The (100) surface of TiVO4 in Cmmm (6.4 Å film) was studied in GGA-PBEsol, where its highest spin magnetic moment among all atomic sites equals 0.949 Bohr magnetons. Within HSE, TiMoCN in P3m1 is found to have a highest spin magnetic moment among all atomic sites of 0.776 Bohr magnetons. Within PW91, a neutral Te-site vacancy (V_Te) in Sn2SeTe in R-3m, no. 166 (28-atom cell) is found to have a highest spin magnetic moment among all atomic sites of 0.002 Bohr magnetons. Within revPBE, MnCoP in P-62m is found to have a highest spin magnetic moment among all atomic sites of 2.616 Bohr magnetons. Within GGA-PBEsol, Lu2MnS4 thiospinel is found to have a highest spin magnetic moment among all atomic sites of 4.217 Bohr magnetons. A neutral Ga-on-Sr antisite (Ga_Sr) in SrLaGaO4 in Imm2, no. 44 (under -1.5% of biaxial strain in the (100) plane, 35-atom cell) was studied in GGA-PBEsol (remark: doubtful), where its highest spin magnetic moment among all atomic sites equals 0.368 Bohr magnetons. RbMnBr3 in P63/mmc was studied in GGA-PBE, where its highest spin magnetic moment among all atomic sites equals 4.303 Bohr magnetons. Measurements on RbMnBr3 (P63/mmc) find an ordered moment of 3.6 μB (CsNiCl3 type, for Mn, extrapolated to 0 K, neutron diffraction). CrFeO3 in R-3, no. 148 was studied in GGA-PBEsol, where its highest spin magnetic moment among all atomic sites equals 3.461 Bohr magnetons. Within r²SCAN, a sheet of Cr3CoS4Br4 is found to have a highest spin magnetic moment among all atomic sites of 3.041 Bohr magnetons. A (11-20) slab of Rb2LiFeF6 in P-3m1, no. 164 (9.1 Å film) was studied in GGA-PBE, where its highest spin magnetic moment among all atomic sites equals 3.908 Bohr magnetons. A F dopant on an O site (F_O) (site 5 of 5) in Al2GeSiO7 in Cm, no. 8 (7.14% F) was studied in r²SCAN (remark: doubtful: differences from other cells or methods may come from unequal k-meshes, smearings or other settings), where its highest spin magnetic moment among all atomic sites equals 0.176 Bohr magnetons. A (100) slab of CrTaO4 in Pmn21, no. 31 (4.5 Å film) was studied in WC, where its highest spin magnetic moment among all atomic sites equals 3.045 Bohr magnetons. Within PW91, a (100) slab of rutile MnO2 (4.5 Å film) (remark: not the ground state) is found to have a highest spin magnetic moment among all atomic sites of 2.862 Bohr magnetons. A (100) slab of Tl2FeGeTe4 in I-42m, no. 121 (8.2 Å film) was studied in GGA-PBE, where its highest spin magnetic moment among all atomic sites equals 3.106 Bohr magnetons. hausmannite (Mn3O4) was studied in GGA-PBE (remark: not the ground state), where its highest spin magnetic moment among all atomic sites equals 3.873 Bohr magnetons. As measured, it has an ordered moment of 4.65 μB (for Mn, the largest, on the Mn²⁺ site, at 4.2 K, by neutron diffraction). A neutral Ti-site vacancy (V_Ti) in rutile TiO2 in P42/mnm, no. 136 (24-atom cell) was studied in r²SCAN (remark: doubtful), where its highest spin magnetic moment among all atomic sites equals 0.921 Bohr magnetons.